Calculated properties

SbAs<sub>3</sub>Se<sub>6</sub> (space group P2<sub>1</sub>/m), uniaxial [100] strain of -1.6% by PET-OMAD-S+D3(BJ) (machine-learned potential) -> volume 22.6 Å³ per atom
HfPdPb (space group F-43m) by MACE-MPA-0 (machine-learned potential) -> shear modulus (Hill average) 40.34 GPa, Young's modulus (Hill average) 107.5 GPa, elastic constant C11 150.9 GPa, elastic constant C12 84.21 GPa, elastic constant C44 45.82 GPa, Poisson's ratio (Hill average) 0.332
LaFeSe<sub>3</sub> (space group Pnma), ISPIN = 1 by HSE06 -> calculated band gap 0.00 eV
rhombohedral Na2InBiI6 (space group R3), -0.5% equibiaxial strain in (0001) by PBEsol+D3(BJ) -> calculated band gap 1.65 eV
Pb<sub>3</sub>CdSeTe<sub>3</sub> (space group Cm), +1% equibiaxial strain in (001) by r2SCAN -> lattice constant a 14.96 Å, lattice constant b 4.486 Å, lattice constant c 7.843 Å, density 7.618 g/cm³, mean distance to the nearest neighbour 3.018 Å, shortest distance from Cd to its first shell of neighbours 2.781 Å
FeRh<sub>2</sub>S<sub>4</sub> (space group P-1), uniaxial [001] strain of +2% by PBEsol -> volume 14.8 Å³ per atom
niobium gallium carbide MAX phase, uniaxial [0001] strain of -1% by HSE06 -> density of states within about 0.2 eV of the Fermi level 0.348 states/eV per atom, energy relative to the unstrained cell 1.090 meV/atom, uniaxial stress, positive in tension -1.874 GPa
TaTi<sub>2</sub> (space group Fd-3m) by PBEsol+DMFT -> largest lasting moment of a d shell in the paramagnet 0.324 μB, largest instantaneous moment of a d shell 1.664 μB, mass enhancement of the quasiparticles 1.198
Ba<sub>3</sub>Cd<sub>4</sub>Ge<sub>2</sub> (space group C2/m), fixed Ba<sub>3</sub>Zn<sub>4</sub>Ge<sub>2</sub> cell by r2SCAN -> mean distance to the nearest neighbour 2.839 Å, mean distance from the Cd site to its 3 nearest neighbours 2.604 Å
CaFeIrGe<sub>2</sub> (space group I-4m2), +1.5% equibiaxial strain in (100) by MACE-MPA-0 (machine-learned potential) -> energy relative to the unstrained cell 4.198 meV/atom, mean in-plane stress, positive in tension 2.484 GPa
Cd2MgSe2Te (space group P3m1) by r2SCAN -> onset of strong absorption (10 per μm) 2.894 eV, reflectance at 589 nm 20.91 %, refractive index at 589 nm 2.663, extinction coefficient at 589 nm 0.223, refractive index at 193 nm 1.979, extinction coefficient at 193 nm 1.679
NiZnAs (space group P4/nmm) by PET-OMat-S (machine-learned potential) -> shear modulus (Hill average) 41.10 GPa, Young's modulus (Hill average) 108.8 GPa, energy relative to the F-43m structure 6.40 meV/atom, Poisson's ratio (Hill average) 0.323, longitudinal speed of sound in a polycrystal 4.593 km/s, transverse speed of sound in a polycrystal 2.347 km/s
Ni<sub>4</sub>Zn<sub>3</sub> (space group I4/mmm) by PBEsol -> density of states within about 0.2 eV of the Fermi level 0.863 states/eV per atom
Ge<sub>2</sub>CdS<sub>2</sub>Te (space group P-3m1) by PBEsol -> volume 21.5 Å³ per atom
MgTaCo<sub>6</sub> (space group P4/mmm) by SevenNet-0 (machine-learned potential) -> elastic constant C44 92.70 GPa, Poisson's ratio (Hill average) 0.341, longitudinal speed of sound in a polycrystal 4.927 km/s, transverse speed of sound in a polycrystal 2.422 km/s, elastic Debye temperature 352.9 K
ordered LaRh<sub>2</sub>Ga<sub>0.5</sub>Al<sub>1.5</sub> (space group P-4m2) by PBEsol -> elastic constant C33 173.6 GPa, elastic constant C44 23.42 GPa, Poisson's ratio (Hill average) 0.385, longitudinal speed of sound in a polycrystal 4.661 km/s, transverse speed of sound in a polycrystal 2.016 km/s, elastic Debye temperature 256.6 K
ordered In<sub>0.4</sub>Ga<sub>0.6</sub>N (space group R3m) by mBJ -> calculated smallest direct gap 1.186 eV [measured: In0.4Ga0.6N (alloy, P63mc): band gap = 2.05 eV (film, optical transmission)]
ordered PuAs<sub>0.75</sub>P<sub>0.25</sub> (space group Pm-3m), +1.5% equibiaxial strain in (001) by PBEsol -> net magnetic moment 2.49 μB per atom
B-tantala, +1.5% equibiaxial strain in (001) by evGW0@r2SCAN -> calculated band gap 4.79 eV [measured: unstrained Ta2O5 (phase not stated): band gap = 3.85 eV (crystalline)]
SrGeH6 (space group R-3m) by r2SCAN -> mean electron effective mass 0.29 electron masses
ordered PbSe<sub>0.5</sub>Te<sub>0.5</sub> (space group P4/mmm) by LDA (remark: doubtful: it includes the strain energy of another functional's geometry) -> energy relative to the Imma order 14.85 meV/atom
Ti<sub>4</sub>CuAl (space group P4/mmm) by r2SCAN -> lattice constant a 2.920 Å, lattice constant c 11.23 Å, density 4.893 g/cm³, mean distance to the nearest neighbour 2.763 Å
MoRu<sub>2</sub>Ni (space group P4/mmm) by HSE06 -> density of states within about 0.2 eV of the Fermi level 0.379 states/eV per atom, mean Fermi velocity 7.463 10⁵ m/s
TaIr7 (space group Fm-3m) by PET-MAD-S 1.6 (machine-learned potential) -> lowest optical phonon at the zone centre (negative if imaginary) 89.35 cm⁻¹